Calculated properties

boron phosphide (P6̄m2, No. 187) by DFT-LDA → calculated direct band gap 0.731 eV [lab value: BP (F-43m): smallest direct gap 4.25 eV (film, photo- and electroreflectance)]
FeKSe₂ (C2/c, No. 15), cobalt-on-iron substitution, 1 in 8 by r²SCAN+rVV10 → calculated largest eigenvalue gap in the neighborhood of the Fermi level 0.452 eV, calculated highest occupied to lowest unoccupied eigenvalue gap 0.452 eV
PtSnS₂Se₂ (C2/m, No. 12), 2D sheet, 2 layers by GGA-PBE → calculated VBM–CBM gap 0.50 eV
ramsdellite manganese dioxide (Pnma, No. 62) by HSEsol (remark: not the ground state) → maximum local spin moment 2.583 μB [lab value: MnO2 (rutile, P42/mnm): ordered moment 2.34 μB (for Mn, neutron scattering)]
lead metaantimonate (P3̄1m, No. 162), tungsten-on-antimony substitution, 1 in 12 by PBE0 → calculated highest occupied to lowest unoccupied eigenvalue gap 2.089 eV, total spin moment ms of the cell 1 μB, maximum local spin moment 0.418 μB
Sc₂YN₃ (Immm, No. 71), (010) face, 6.9 Å film by GGA-PBEsol → mean nearest-neighbor separation 2.238 Å, film thickness (nucleus to nucleus) 4.625 Å, minimum atomic pair distance r_min 2.205 Å
CsCl-type RhY, (110) face, 19.1 Å film by GGA-PBE → DOS near EF (about ±0.2 eV) 0.613 states/eV per atom
PtTe2 (P-3m1), (11-20) surface, 6.1 Å film by GGA-PBE (remark: doubtful) → DOS near EF (about ±0.2 eV) 0.463 states/eV per atom
Pb₄SeS₃, 2D sheet by r2SCAN meta-GGA → IP 4.59 eV
TiZrN₂ (R3̄m, No. 166), (112̄0) face, 6.2 Å film by r2SCAN meta-GGA (remark: doubtful) → DOS near EF (about ±0.2 eV) 0.538 states/eV per atom
fluorite-type cobalt disilicide, neutral silicon vacancy defect, 24-atom cell by TPSS → DOS near EF (about ±0.4 eV) 0.432 states/eV per atom
BC₂N (P222₁, No. 17), neutral nitrogen vacancy defect, under -0.8% of biaxial strain in the (010) plane, 64-atom cell, from the pure elements by GGA-PBE (remark: doubtful: it includes the strain energy of another functional's geometry) → formation enthalpy 4.56 eV
HfZr2Si3N8 (Pm) by GGA-PBEsol → volumetric mass density 5.060 g/cm^3, mean nearest-neighbor separation 1.839 Å, lattice constant a 7.854 Å, unit-cell edge length b 3.176 Å, unit-cell parameter c 7.976 Å, β (conventional cell) 113.2 °
Ag₃CuBr₄ (P4̄3m, No. 215) by GGA-PBE → hole conductivity effective mass (directional harmonic mean) 0.643 m_e, Voigt–Reuss–Hill shear modulus 5.81 GPa, Young's modulus (Voigt–Reuss–Hill average) 16.42 GPa, highest zone-center phonon frequency of the computed cell 138.6 cm⁻¹, alloy formation enthalpy from the F4̄3m parent compounds AgBr and CuBr 2.737 meV/atom, isotropic Poisson ratio (VRH) 0.412
Sn₄Si₄C₅Ge₃ (Pm, No. 6), nitrogen-on-carbon substitution (next to 2 Si and 2 Sn), 1 in 10 by PET-MAD-S 1.6 (machine-learned potential) → substitutional energy -0.48 eV
RuWO₄, (100)-cut slab, about 10 Å thick ({110} on the underlying tetragonal axes), with Se for the outermost O by GGA-PBE → mean nearest-neighbor separation 1.999 Å, thickness d from the bottommost to the topmost atom 11.17 Å, shortest interatomic distance between a substituted site and the remainder of the film 2.377 Å
Ga2O3, (0001) film, about 9 Å thick by GGA-PBE → calculated direct band gap 3.002 eV
HfSnGe₂O₈ (P2, No. 3) by r2SCAN meta-GGA → average distance from Ge to its 6 nearest neighbors 1.931 Å, average distance from Hf to its 6 nearest neighbors 2.062 Å
Sc2PCl3 (P4/mmm) by r2SCAN meta-GGA (remark: doubtful: it includes the strain energy of another functional's geometry) → ΔEf -1.85 eV/atom
AlGa₂InO₆ (R3, No. 146) by PBE+D3 → ΔEf -2.06 eV/atom
theta-aluminium oxide by DFT-LDA → calculated largest eigenvalue gap in the neighborhood of the Fermi level 4.521 eV, calculated highest occupied to lowest unoccupied eigenvalue gap 4.521 eV [lab value: band gap 7.4 eV (θ)]
Sc₂Sr₃S₆ (I4/mmm, No. 139) by GGA-PBEsol → conduction-band effective mass 0.95 m_e
TaTiSi₄ (C2/m, No. 12) by GGA-PBEsol → ΔEf -0.52 eV/atom
Mo₂W (Fmmm, No. 69) by GGA-PBE → DOS near EF (about ±0.2 eV) 0.579 states/eV per atom, mean carrier speed at the Fermi energy 7.118 10⁵ m/s